According to DFT-PBE, CSi2O6 (No. 5) has a formation energy of -2.0 eV atom⁻¹. According to MACE-MPA-0 (machine-learned potential), HfSn3O8 (No. 166) has a formation energy of -2.0 eV atom⁻¹. According to DFT-r2SCAN, LiZnF3 (No. 62) has a formation energy of -2.8 eV atom⁻¹. At the DFT-PBE level, Hf2ZrCN2 (No. 5) shows a formation energy of -1.6 eV atom⁻¹. According to DFT-r2SCAN, PtFeCo3Ni3 (P4mm) (remark: doubtful: it includes the strain energy of another functional's geometry) has a formation energy of -0.1 eV atom⁻¹. According to RPBE, ScInSnSiO7 (No. 1) (remark: doubtful: it includes the strain energy of another functional's geometry) has a formation energy of -2.1 eV atom⁻¹. According to TPSS, B-α cesium tin iodide has a formation energy of -1.1 eV atom⁻¹. At the PBE+U level, Eu2YCo13C2 (No. 191) shows a formation energy of 0.0 eV atom⁻¹. According to RPBE, AuPb2Si2 (No. 41) (remark: doubtful: it includes the strain energy of another functional's geometry) has a formation energy of 0.1 eV atom⁻¹. According to DFT-PBE, WMoO6 (No. 123) has a formation energy of -2.0 eV atom⁻¹. According to PBE+D3(BJ), Hf2ZrSnS8 (P2/m) has a formation energy of -1.4 eV atom⁻¹. According to DFT-PBEsol, Cs2AuAlI6 (No. 123) (remark: doubtful: it includes the strain energy of another functional's geometry) has a formation energy of -1.2 eV atom⁻¹. At the PET-MAD-S 1.6 (machine-learned potential) level, PtPd3Ge2Si2 (No. 6) shows a formation energy of -0.5 eV atom⁻¹. According to rSCAN, LiPF4 (P-43m) has a formation energy of -2.2 eV atom⁻¹. At the rev-vdW-DF2 level, VMnFe4 (No. 187) (remark: doubtful: it includes the strain energy of another functional's geometry) shows a formation energy of 0.0 eV atom⁻¹. According to DFT-r2SCAN, VPtSi (F-43m) has a formation energy of -0.6 eV atom⁻¹. According to MS2, alpha-manganese telluride (No. 194) (remark: doubtful: it includes the strain energy of another functional's geometry) has a formation energy of -0.3 eV atom⁻¹. In experiments on it, the formation enthalpy is -108.7 kJ/mol (298 K). At the MACE-MPA-0+D3(BJ) (machine-learned potential) level, Sc3InN4 (Cmmm) shows a formation energy of -1.6 eV atom⁻¹. At the DFT-r2SCAN level, HfZrSi2O8 (No. 21) shows a formation energy of -3.2 eV atom⁻¹. According to optB88-vdW, Rb2CdHfSe4 (No. 187) (remark: doubtful: it includes the strain energy of another functional's geometry) has a formation energy of -0.8 eV atom⁻¹. At the PET-OMat-S (machine-learned potential) level, Au4NiAgSn6 (P3m1) shows a formation energy of -0.2 eV atom⁻¹. According to PBE+D3(BJ), W4As3Te2Cl3 (Pm) has a formation energy of 0.0 eV atom⁻¹. At the PET-OMAD-S (machine-learned potential) level, lithium chloride (LiCl) (No. 221) shows a formation energy of -1.6 eV atom⁻¹. In experiments on LiCl (Fm-3m), the formation enthalpy is -408.5 kJ/mol (compiled standard enthalpy). At the SevenNet-0 (machine-learned potential) level, GeSnO3 (No. 221) shows a formation energy of -1.0 eV atom⁻¹.